Simulation summary

Within PBE, hcp Au (biaxially strained by +1% in the (112̄0) plane) is found to have an atomic volume of 18.0 Å^3/atom. In experiments on unstrained Au (P63/mmc), the volume is 17.77 Å³/atom (diffraction).

Within TPSS, GaIn₅P₂As₄ (space group Cm, #8) is found to have an atomic volume of 27.2 Å^3/atom.

MoGeSi (space group I4mm, #107) was studied in SevenNet-0 (machine-learned potential), where its second-order elastic constant C44 equals 49.33 GPa.

Zr₂Pb₂N₃F₃ (space group Pmmm, #47) was studied in PBE, where its ΔEf equals -1.48 eV/atom.

the calcium indium arsenide CaInAs (space group P6̄2m, #189) was studied in PET-OMAD-S (machine-learned potential), where its atomic volume equals 24.5 Å^3/atom.

Within PET-MAD-S 1.6 (machine-learned potential), Ga₄AsP₃ (space group P4̄3m, #215) is found to have a ΔEf of -0.49 eV/atom.

NbTiGe₂Si₂ (space group C2, #5) (-1% strain applied along the [100] axis) was studied in PBEsol, where its maximum distance from Ge to its first-shell neighbors equals 3.289 angstrom and its average strain perpendicular to the loading direction equals 0.168 %.

hexagonal-diamond Ge (space group P63/mmc) was studied in PBE (remark: doubtful), where its elastic Debye temperature θD equals 331.9 K. In the lab, Ge (diamond, Fd-3m) shows a Debye temperature of 360 K (mean value).

the niobium molybdenum sulfide NbMoS₄ (space group R3m, #160) (-0.8% strain applied along the [11̄00] axis) was studied in PBE+D3(BJ), where its atomic volume equals 17.6 Å^3/atom.

Within PBEsol, CdPbS₂O₆ (space group Pm, #6) (biaxially strained by +0.75% in the (001) plane) is found to have an atomic volume of 13.6 Å^3/atom.

Within HSE03, the lithium bismuth oxide LiBiO₃ (space group R3̄c, #167) is found to have a calculated min. direct gap of 1.492 eV. Experimentally, LiBiO3 (Pccn) has an optical gap of 1.8 eV (diffuse reflectance).

the tin tungsten oxide SnWO₅ (space group Pm, #6) ([100]–[010] shear strain: +5.4%) was studied in PBE, where its minimum first-shell distance around W equals 1.808 angstrom and its maximum distance from W to its first-shell neighbors equals 2.074 angstrom.

MoWP₂I₂ (space group Pmc2₁, #26) (ε = +2% along [001], all other strain components zero) was studied in LDA, where its density of electronic states g(E) within roughly 0.4 eV on either side of the Fermi level equals 0.596 states/eV per atom.

HfZrSrBaO₆ (space group Pmmm, #47) (at 2.5 gigapascals) was studied in LDA, where its atomic volume equals 13.7 Å^3/atom.

Within LDA, the tantalum niobium oxide TaNbO₅ (space group Pmn2₁, #31) (+1% strain applied along the [010] axis) is found to have a strain energy of 1.319 meV per atom and a uniaxial normal stress (compression negative) of 3.285 GPa.

the Gd-Mn-Co compound Gd₂Mn₁₂Co₅ (space group R3̄m, #166) was studied in PBE+U, where its maximum site-projected spin moment equals 6.960 Bohr magnetons.